According to PBE+D3(BJ), TiVS4 (P-3m1) (-2.4% biaxial strain in the (0001) plane) (remark: doubtful) has a strain energy per atom of 10.10 meV/atom.

At the r2SCAN+D3(BJ) level, AlCu2InO4 (#164) shows a lowest ω_opt(Γ) (< 0 if imaginary) of 50.88 cm⁻¹.

At the DFT (PBE) level, HfZrTi3N5 (Imm2) shows a mean atomic volume of 10.6 A^3/atom.

At the GFN1-xTB (tight binding) level, Nb2Se3 (#11) (-1.2% [100] uniaxial strain) shows a theoretical energy gap of 0.00 eV. Experiment gives unstrained Nb2Se3 (P21/m) a band gap of 0 eV (a metal, no gap).

According to MACE-MPA-0+D3(BJ) (machine-learned potential), magnesium tin nitride (MgSnN2) (#156) (-2% biaxial strain parallel to (0001)) has a lowest ω_opt(Γ) (< 0 if imaginary) of 114.1 cm⁻¹.

At the HSE06@PBE level, ordered GaTe0.5Se0.5 (#187) (-3% uniaxial deformation along [1-100], cell otherwise fixed) shows a theoretical energy gap of 0.98 eV. As measured, GaTe0.5Se0.5 (alloy, monoclinic, C2/m) has a band gap of 1.8 eV (nanostructure, photoluminescence).

According to SevenNet-l3i5 (machine-learned potential), NbZn2 (#227) has a mean atomic volume of 15.1 A^3/atom. Measurements on NbZn2 (P63/mmc) find a volume of 15.02 Å³/atom (diffraction).

According to DFT (r2SCAN), ordered Zr0.5Hf0.5O2 (#123) has a ΔHf of -3.71 eV atom⁻¹.

At the DFT (PBE) level, ordered ZrSi0.5Ge0.5 (#47) shows a density of electronic states g(E) within roughly 0.2 eV on either side of the Fermi level of 0.428 states/eV per atom.

According to DFT (LDA), Ba3Sn2As4 (P21/c) has a shortest Sn nearest-neighbour distance of 2.582 Å and a largest Sn–ligand distance in the first coordination shell of 2.792 Å.

According to PET-OMat-S (machine-learned potential), BiNbSe4 (#65) has a ΔHf of -0.34 eV atom⁻¹.

At the PBE+U level, ScNi2O4 (#2) shows a largest on-site spin moment of 1.140 μ_B.